{"formula": "AlN", "sg": "F-43m", "case": "-1.5% biaxial strain in the (001) plane", "xc": "r2SCAN", "remark": "without LO-TO splitting", "top zone-centre optical mode [cm^-1]": 692, "experimental value": "AlN (F-43m): highest zone-centre phonon 646 cm⁻¹ (film, infrared spectroscopic ellipsometry)"}
{"formula": "tetragonal Mn2GeSiAs4", "sg": "I-4", "xc": "PBEsol+DMFT", "remark": "not the ground state", "largest long-lived d-shell local moment in the paramagnetic state [μ_B]": 4.178, "largest instantaneous d-shell magnetic moment [μ_B]": 4.246}
{"formula": "GaAl2As3", "sg": "Immm", "xc": "r2SCAN", "formation energy per atom [eV atom⁻¹]": -0.19}
{"formula": "tetragonal Mg2SnSe4", "sg": "I-42m", "xc": "r²SCAN+SOC", "average electron effective mass [m0]": 0.30}
{"formula": "orthorhombic BaAu2SnS4", "sg": "I222", "xc": "PET-OMat-S (machine-learned potential)", "formation energy per atom [eV atom⁻¹]": -0.76}
{"formula": "rhombohedral MgHgO2", "sg": "R-3m", "case": "at 12 GPa", "xc": "HSE06", "volume per atom [Å^3/atom]": 12.2}
{"formula": "monoclinic Mg2HfO4", "sg": "C2/m", "xc": "r2SCAN", "static relative permittivity": 13.1}
{"formula": "tetragonal AuAsO4", "sg": "I-4", "xc": "PBEsol", "volume per atom [Å^3/atom]": 13.6}
{"formula": "tetragonal Zr2PdSi2", "sg": "P4/mbm", "xc": "r2SCAN", "ab-plane electron-phonon resistivity at 300 K [μΩ·cm]": 51.78, "phonon-limited resistivity along the c axis at 300 K [μΩ·cm]": 76.34, "EPC constant λ": 0.405, "electronic MFP λ_e (T = 300 K) [nm]": 5.814}
{"formula": "monoclinic Bi2Si2O7", "sg": "C2/m", "xc": "MACE-MPA-0 (machine-learned potential)", "remark": "without LO-TO splitting", "top zone-centre optical mode [cm^-1]": 1017}
{"formula": "tetragonal CaTi2Cu3", "sg": "P4/mmm", "case": "same cell size and shape as CaTi2Ir3", "xc": "HSE06", "net spin moment [Bohr magnetons per atom]": 0.34}
{"formula": "cubic VRhSb", "sg": "F-43m", "case": "at 2.5 GPa", "xc": "PBEsol+DMFT", "calculated energy gap [eV]": 0.00}
{"formula": "tetragonal LaCoP", "sg": "I41md", "xc": "PET-OMat-S (machine-learned potential)", "bulk modulus B_0 [GPa]": 104}
{"formula": "rhombohedral CrCuSi2Te6", "sg": "R3", "xc": "optPBE-vdW", "remark": "doubtful: it includes the strain energy of another functional's geometry", "E_mix (ref. CrSiTe3 and CuSiTe3, both R-3) [meV per atom]": 11.56}
{"formula": "Hf2SnSb3", "sg": "P-4m2", "case": "+0.75% biaxial strain in the (100) plane", "xc": "PBEsol", "min. optical phonon freq. at Γ (imag. as negative) [cm^-1]": 61.89}
{"formula": "monoclinic TaCoRh", "sg": "C2/m", "case": "-1.5% (001) biaxial strain", "xc": "r2SCAN", "cell length a [angstrom]": 8.096, "lattice parameter b [angstrom]": 3.806, "c [angstrom]": 5.397, "mass density [g/cm^3]": 14.03, "mean nearest-neighbour distance [angstrom]": 2.544, "minimum first-shell coordination distance d_min of Rh [angstrom]": 2.619}
{"formula": "orthorhombic Ba2SrO3", "sg": "Immm", "case": "+3% [010] uniaxial strain", "xc": "HSE06+BSE", "RI at 589 nm (incl. excitons)": 2.027}
{"formula": "orthorhombic NbMo", "sg": "Cmm2", "xc": "r2SCAN", "volume per atom [Å^3/atom]": 16.7}
{"formula": "C40 chromium disilicide", "case": "at 5 GPa", "xc": "PBEsol", "remark": "without LO-TO splitting", "top zone-centre optical mode [cm^-1]": 500, "experimental value": "CrSi2 (P6222): highest zone-centre phonon 456 cm⁻¹ (the highest Raman-active mode, at 295 K, by Raman spectroscopy, on a single crystal)"}
{"formula": "SrCaLi2P2", "sg": "P-3m1", "xc": "M05-2X", "calculated energy gap [eV]": 3.96}
{"formula": "Cu2SiS3", "sg": "Cmc21", "case": "+0.75% biaxial strain in the (010) plane", "xc": "HSE06", "calculated smallest direct gap [eV]": 2.619, "experimental value": "unstrained Cu2SiS3 (Cc): band gap 2.56 eV (powder)"}
{"formula": "Ca2VO3", "sg": "Immm", "xc": "PBEsol+DMFT", "calculated energy gap [eV]": 3.17}
{"formula": "trigonal Ba3O2Se", "sg": "P-3m1", "xc": "PBEsol", "C13 [GPa]": 42.48, "C33 [GPa]": 94.86, "C44 [GPa]": 36.46, "Poisson's ratio (Voigt–Reuss–Hill average)": 0.298, "polycrystalline P-wave velocity [km/s]": 4.079, "transverse elastic wave velocity in the polycrystal [km/s]": 2.190}
{"formula": "tetragonal MgPbSi2Sb4", "sg": "I-4", "xc": "PBEsol", "mass density [g/cm^3]": 5.369, "mean nearest-neighbour distance [angstrom]": 2.667, "cell length a [angstrom]": 6.996, "c [angstrom]": 9.793, "⟨d⟩ from the Pb site to its 4 NNs [angstrom]": 3.080}
{"formula": "monoclinic Pb6Se5Te", "sg": "C2/m", "xc": "PBEsol", "formation energy per atom [eV atom⁻¹]": -0.50}
{"formula": "B20 RuGe", "sg": "P213", "case": "+0.5% [110] uniaxial strain", "xc": "HSE06", "calculated energy gap [eV]": 0.63, "experimental value": "unstrained RuGe (B20 cubic, P213): band gap 0.15 eV (ceramic, electrical resistivity)"}
{"formula": "Heusler TiRu2Sn", "sg": "Fm-3m", "xc": "r2SCAN", "Poisson's ratio (Voigt–Reuss–Hill average)": 0.272, "polycrystalline P-wave velocity [km/s]": 6.245, "transverse elastic wave velocity in the polycrystal [km/s]": 3.497, "Debye temperature (elastic) [K]": 466.4}
{"formula": "HfZr2SnO8", "sg": "P-42m", "xc": "r2SCAN", "volume per atom [Å^3/atom]": 11.2}
{"formula": "hexagonal SrCuGe", "sg": "P63/mmc", "xc": "LDA", "volume per atom [Å^3/atom]": 22.0}
{"formula": "Sc3Zr2TiCo6", "sg": "Cmmm", "xc": "r2SCAN", "remark": "doubtful", "average DOS within approximately ±0.4 eV of the Fermi level [states/eV per atom]": 0.412, "spin polarization ratio near the Fermi energy [%]": 48.31, "maximum local spin moment [μ_B]": 1.282}
{"formula": "monoclinic Cd2HfO4", "sg": "C2/m", "case": "+0.75% (001) biaxial strain", "xc": "MS-PBEl", "calculated smallest direct gap [eV]": 1.920}
{"formula": "monoclinic GeSi3", "sg": "C2/m", "xc": "PBEsol", "remark": "without LO-TO splitting", "top zone-centre optical mode [cm^-1]": 499, "experimental value": "Si0.75Ge0.25 (diamond-type random alloy, Fd-3m): highest zone-centre phonon 502 cm⁻¹ (film, 300 K, Raman scattering)"}